First-principles data

DFT (PBEsol) gives Ti$_{5}$NbZn$_{6}$ (001) in Immm, #71 (slab thickness = 11.9 Å) a mean distance to the nearest neighbour of 2.710 Å, a distance between the film's outermost nuclei of 9.882 Å and a shortest distance between two atoms of 2.692 Å.
DFT (PBEsol) gives HfPt$_{2}$Pb in P4/mmm, #123 (remark: doubtful: the cell and its end members may not have kept one structure) an energy of mixing from Hf3Pb and Pt3Pb in the Pm-3m structure of -322.1 meV/atom.
PET-OMAD-S (machine-learned potential) gives ZrAgSi2 in P4/nmm a volume of 16.5 Å³/atom.
rMS-RPBEl gives an Ag-on-Zn substitution (Ag$_{\mathrm{Zn}}$) in ZnAl$_{2}$Se$_{3}$Te in P1, #1 (1 of 5 replaced) (remark: doubtful: it includes the strain energy of another functional's geometry) a substitution energy of 1.62 eV.
DFT (PBEsol) predicts that beta-SbO$_{2}$ (001) in C2/c, #15 (slab thickness = 9.1 Å) has a calculated band gap of 0.00 eV. As measured, bulk SbO2 (Pna21) has a band gap of 3.26 eV (powder, UV-vis absorption at room temperature).
r2SCAN meta-GGA gives RhCoZnAl (110) in F$\bar{4}$3m, #216 (slab thickness = 4.1 Å) a net moment of 0.41 μB/atom.
HSE06 hybrid DFT gives a neutral Ga interstitial (Ga$_{\mathrm{i}}$) in Sr$_{4}$Zn$_{3}$Ga in Pmm2, #25 (32-atom host supercell) a density of states within about 0.4 eV of the Fermi level of 0.638 states/eV per atom.
DFT-LDA predicts that Si4CSnGe2 in Cm has a calculated band gap of 0.00 eV.
DFT (PBEsol) predicts that a neutral missing C atom (v$_{\mathrm{C}}$) (site 1 of 8) in Ta$_{4}$MoSi$_{3}$C$_{8}$ in P3m1, #156 (48-atom host supercell) has a density of states within about 0.4 eV of the Fermi level of 0.470 states/eV per atom.
r2SCAN meta-GGA gives Ti$_{2}$RhCo$_{5}$ in I4/mmm, #139 a density of states within about 0.4 eV of the Fermi level of 1.151 states/eV per atom.
vdW-DF3-opt2 predicts that LiNbIrAl (110) in F$\bar{4}$3m, #216 (slab thickness = 4.3 Å) has a work function of 4.06 eV.
HISS predicts that a nanosheet of V$_{2}$MoSe$_{6}$ in C2/m, #12 (2 layers thick) (remark: doubtful) has a density of states within about 0.2 eV of the Fermi level of 0.122 states/eV per atom.